Calculated properties

1. CuCrTeO₆ in Pc: r2SCAN+U bulk modulus 189 GPa
2. Ru₂WSi in P4/mmm, (102) slab: r2SCAN adsorption energy of H by r2SCAN -1.03 eV
3. perovskite gadolinium scandate: a calculation of Ce³⁺'s light (PBEsol ΔSCF and a learned potential's force constants) width of each of Ce³⁺'s two emission bands at 300 K 323 meV
4. SrSb₂F₁₂ in P4̄m2: HSE06+D3 volume 16.9 Å³/atom
5. Ag2Al2SeS3 in C2, Pt on Al's site: the study of a defect (r2SCAN, against HSE06's band edges) defect's formation energy in mid-gap, under the growth that favours it 2.66 eV
6. TmCuAl in P6̄2m: r2SCAN (remark: 4f moments left out) magnetic moment 0.00 μB/atom [observed: saturation moment per atom 1.57 μB (Fe2P type, printed per rare-earth atom)]
7. sulvanite Cu3NbTe4 in P-43m: r2SCAN+rVV10 bulk modulus 61 GPa
8. Ho₂Cu₂Zn in P4/mbm: r2SCAN shear modulus 17 GPa, Young's modulus 47 GPa
9. Zr₄Pt₂N in Fd3̄m, (111) slab: the study of adsorption in HSE06 (starting from r2SCAN's structures) adsorption energy of H by HSE06 -1.117 eV
10. Sr₈Bi₅I in I4̄: r2SCAN shear modulus 18 GPa, Young's modulus 45 GPa
11. SrHf₁₅Ti₁₆Al₁₆ in P3̄m1, non-spin-polarized: r2SCAN formation energy -0.28 eV/atom
12. Pd₁₃Al₂ in P1̄, (2̄11) slab: r2SCAN surface energy 1.53 J/m2